Computed values

In8As7PS32 [P-4], (100) surface
functional: r2SCAN+rVV10
surface energy σ: 0.4 J/m²

Ac<sub>2</sub>Ir<sub>2</sub>O<sub>7</sub> [Fd-3m, #227]
functional: r2SCAN meta-GGA
volume per atom: 14 Å³/atom

Ag16Al15SbSe24S8 [P1]
functional: r2SCANh
net magnetic moment μ: 0.0 μB/atom

BiLiNa<sub>2</sub>O<sub>4</sub> [P2/c, #13]
functional: r2SCAN+rVV10
elastic shear modulus: 48 GPa
elastic modulus: 118 GPa

NbO(PO4) [P4/n]
functional: rev-vdW-DF2
formation energy per atom: -2.6 eV atom⁻¹

BeI<sub>4</sub>Pd [Ibam, #72]
functional: r2SCAN meta-GGA
volume per atom: 41 Å³/atom

AsNdOZn [P4/nmm, #129]
functional: HSE06 hybrid DFT
remark: 4f levels left out
calculated E<sub>g</sub>: 1.6 eV
measured: band gap = 1.9 eV (optical)

Zr3Sb [P42/n]
functional: DFT (PBEsol)
net magnetic moment μ: 0.0 μB/atom

B<sub>4</sub>CdNi<sub>6</sub>Zn [C2/m, #12]
functional: r2SCAN meta-GGA
bulk elastic modulus: 195 GPa

BaIr<sub>3</sub>Rh<sub>3</sub>Tb<sub>2</sub> [P-3m1, #164]
functional: r2SCAN meta-GGA
volume per atom: 19 Å³/atom

InLa<sub>5</sub>Ni<sub>2</sub>Pd<sub>2</sub> [P2/m, #10]
functional: r2SCAN meta-GGA
density: 7.52 g/cm³
E<sub>compound</sub> − E<sub>competing</sub> phases: 38 meV per atom
cohesive energy (E<sub>coh</sub>): 4.50 eV atom⁻¹
Fermi-level density of states: 0.81 per eV per atom

PbMo3O6(PO4)2 [P21/m]
functional: r2SCAN+U
elastic shear modulus: 26 GPa
elastic modulus: 70 GPa

LaOBr [P4/nmm], (001) surface
functional: r2SCAN+rVV10
surface energy σ: 0.2 J/m²

Re2TcI9 [P21/m]
functional: r2SCAN+rVV10
bulk elastic modulus: 14 GPa

Ag<sub>2</sub>GeS<sub>4</sub>Sr [I222, #23], carriers: holes
functional: HSE06 with spin-orbit coupling where it matters, averaged at 300 K, over all directions
HSE06 mean hole effective mass m<sub>h</sub>*: 0.44 m_0

Ta2NbRe2 [I4/mmm], (001) surface
functional: r2SCAN meta-GGA
E<sub>vac</sub> − E<sub>F</sub>: 4.2 eV

tetragonal AlInRhZr7 [P4/mmm, No. 123]
functional: r2SCAN meta-GGA
density: 6.96 g/cm³
E<sub>compound</sub> − E<sub>competing</sub> phases: 44 meV per atom
cohesive energy (E<sub>coh</sub>): 5.49 eV atom⁻¹
Fermi-level density of states: 0.75 per eV per atom

FeTcV<sub>2</sub> [Fm-3m, #225], (111) surface
functional: r2SCAN meta-GGA
surface energy σ: 2.9 J/m²

antiperovskite AsCr<sub>3</sub>N
functional: r2SCAN meta-GGA
bulk elastic modulus: 153 GPa

CdIn<sub>4</sub>S<sub>4</sub>Se<sub>4</sub>Zn [Pm, #6]
functional: r2SCAN+rVV10
elastic shear modulus: 18 GPa
elastic modulus: 48 GPa

MoSbTi [I4/mmm, #139], (001) surface
functional: r2SCAN meta-GGA
E<sub>vac</sub> − E<sub>F</sub>: 4.0 eV

Cd<sub>4</sub>Se<sub>3</sub>Te [Pmm2, #25]
functional: r2SCAN+rVV10
formation energy per atom: -0.7 eV atom⁻¹

AsLiO<sub>6</sub>Te [P312, #149]
functional: r2SCAN+rVV10
net magnetic moment μ: 0.0 μB/atom

Ag<sub>17</sub>Ca<sub>2</sub> [R-3m, #166], (12-32) surface
functional: r2SCAN meta-GGA
surface energy σ: 0.9 J/m²